DFT results

formula	symmetry	system	method	remark	result	experiment
chalcopyrite CdSnP₂	I4̄2d	-	AM05	-	lattice constant a 5.894 Å; c lattice constant 11.585 Å	a = 5.9, c = 11.52 Å
PtHg₂	P4/mmm	-	r2SCAN0	-	mean atomic volume 21.9 Å^3/atom	volume 21.33 Å³/atom (diffraction)
hexagonal CuS	-	-	rev-vdW-DF2	the same as without the splitting, since it is a metal in rev-vdW-DF2	top Γ-point phonon frequency ν_max with the long-range dipole-dipole (LO-TO) correction 429 cm⁻¹	-
DyAs	Fm-3m	-	r2SCAN0	4f levels left out	theoretical electronic band gap 0.00 eV	-
hexagonal MnPtGa	P6₃/mmc	-	RPBE	-	spin moment of manganese 3.79 μB	-
Heusler Co₂TiSn	Fm3̄m	-	r2SCAN+D3	-	spin moment of cobalt 1.24 μB; spin moment of titanium 0.20 μB	ordered moment 1.03 μB (for Co, Moment per Co)
manganocolumbite (MnNb₂O₆)	-	-	r²SCAN	-	lattice constant a 14.393 Å; cell parameter along the b axis 5.767 Å; c lattice constant 5.070 Å	a = 14.424, b = 5.761, c = 5.084 Å (diffraction, on the paper's own axes)
MgIn2S4	Imma	on the r2SCAN structure	G₀W₀@r2SCAN	-	theoretical direct band gap 2.37 eV	-
L12 FePt₃	-	-	PBE+D3	-	lattice constant a 3.865 Å	a = 3.87 Å
spinel CuRh₂S₄	-	-	B3LYP	-	Debye temperature (ΘD) 224 K	-
CsCl-type LuPd	Pm3̄m	r²SCAN-relaxed geometry	RPA	-	formation energy -0.93 eV per atom	-
ScAg2	I4/mmm	-	HSE06+D3	-	lattice constant a 3.466 Å; c lattice constant 8.811 Å	a = 3.519, c = 8.992 Å (MoSi2 type)